crystal, space group, theory, remark, result, expt.
orthorhombic AgGaHg2S4, "Pmn21, orthorhombic", HSE06 hybrid DFT, -, theoretical least direct gap 1.30 eV, -
alpha-S3Sm2, "Pnma, orthorhombic", HSE06 hybrid DFT, 4f levels left out, theoretical least direct gap 1.31 eV; theoretical band gap with spin-orbit coupling 1.29 eV, band gap = 1.71 eV (orthorhombic)
orthorhombic MgO5Zr2, "Cmcm, orthorhombic", HSE06 hybrid DFT, -, theoretical least direct gap 6.16 eV; theoretical band gap with spin-orbit coupling 6.03 eV, -
hexagonal GaTe, P63/mmc, HSE06+D3, -, theoretical least direct gap 1.46 eV; theoretical band gap with spin-orbit coupling 0.48 eV; density 5.69 g/cm³; energy above competing phases 7 meV/atom, "GaTe (P63/mmc): smallest direct gap = 1.45 eV (film, optical transmission); GaTe (monoclinic, C2/m): density = 5.44 g/cm³"
tetragonal Be2GeP4Si, "I-4, tetragonal", HSE06 hybrid DFT, -, theoretical least direct gap 1.91 eV; density 2.97 g/cm³; energy above competing phases 1 meV/atom, -
monoclinic BrCrO4Sm, "C2/m, monoclinic", HSE06 hybrid DFT, 4f levels left out, theoretical least direct gap 1.73 eV; theoretical band gap with spin-orbit coupling 1.47 eV, -
trigonal DyO6SbSn, "P312, trigonal", HSE06 hybrid DFT, 4f levels left out, theoretical least direct gap 5.06 eV, -
cubic CoSSb, "P213, cubic", r2SCANh, -, theoretical least direct gap 1.60 eV; theoretical band gap with spin-orbit coupling 1.35 eV; density 7.16 g/cm³; energy above competing phases 168 meV/atom, "density = 7.08 g/cm³ (ullmannite type, high-pressure modification, 298 K, X-ray density); CoSSb (Pbca): band gap = 0.69 eV (undoped, from high-temperature resistivity, Arrhenius fit of resistivity); CoSSb (phase not stated): band gap = 0.69 eV (from high-temperature resistivity, resistivity Arrhenius fit)"